Task: estimate the r²SCAN+D4 result for a sheet of GaSe.
Answer: electron affinity 3.48 eV

Task: estimate the revPBE result for the (11-20) surface plane of ordered Ga$_{0.25}$Al$_{0.75}$N (P3m1) (7.8 Å thin film).
Answer: electron affinity 2.91 eV

Task: estimate the GGA-PBE result for the (0 1 0) surface plane of ordered Rb$_{0.5}$K$_{0.5}$LaTe$_{2}$ (C2/m) (7.1 Å thin film).
Answer: electron affinity 2.85 eV

Q: What does HSE06@PBE give for a 2D slab of F$_{4}$Sn (I4/mmm) (2 layers thick)?
A: The electron affinity is 6.44 eV.

Task: estimate the GGA-PBEsol result for the (0 1 0) surface plane of CGe$_{3}$Si$_{2}$ (Cm) (3.6 Å thin film).
Answer: electron affinity 4.21 eV

Task: estimate the GGA-PBEsol result for a 2D slab of AsP$_{2}$Si$_{3}$.
Answer: electron affinity 4.10 eV

Task: estimate the PBE+D3(BJ) result for the (1 1 0) surface plane of N$_{2}$OSi$_{2}$ (Cmc2$_{1}$) (18.9 Å thin film).
Answer: electron affinity 2.95 eV

Q: What does vdW-DF-cx give for the (11-20) surface plane of ferroelectric LiNbO$_{3}$ (R3c) (7.7 Å thin film)?
A: The electron affinity is 4.27 eV.
As measured, LiNbO3 (R3c) has an electron affinity of 1.5 eV.

Task: estimate the GGA-PBE result for the (0 1 0) surface plane of monoclinic O$_{2}$Zr (P2$_{1}$/c) (5.2 Å thin film).
Answer: electron affinity 1.74 eV
In the lab, O2Zr (phase not stated) shows an electron affinity of 2.07 eV.

Task: estimate the GGA-PBEsol result for the (0 1 0) surface plane of GaIn$_{2}$P$_{3}$ (Imm2) (6.1 Å thin film).
Answer: electron affinity 4.52 eV

Q: What does GGA-PBE give for the (1 0 0) surface plane of Rh2O3(II)-type In$_{2}$O$_{3}$ (12.0 Å thin film)?
A: The electron affinity is 4.92 eV.
Experiment gives In2O3 (Ia-3) an electron affinity of 4.5 eV.

Task: estimate the LDA result for the (11-20) surface plane of AlO$_{3}$Y (R-3c) (5.3 Å thin film).
Answer: electron affinity 2.77 eV

Q: What does RPBE+D3 give for the (11-20) surface plane of AsBeK$_{4}$P (R3m) (8.5 Å thin film)?
A: The electron affinity is 2.40 eV.

Task: estimate the HSE06@PBE result for the (10-10) surface of Pb3SeTe2 (P-3m1) (7.9 Å film).
Answer: electron affinity 3.95 eV

Task: estimate the GGA-PBE result for the (1 0 0) surface plane of AsNa$_{3}$Se$_{4}$ (P-42$_{1}$c) (7.4 Å thin film).
Answer: electron affinity 4.21 eV

Task: estimate the HSEsol result for a 2D slab of β-InSe (2 layers thick).
Answer: electron affinity 4.41 eV
In the lab, InSe (layered, R3m) shows an electron affinity of 4.45 eV (few layers).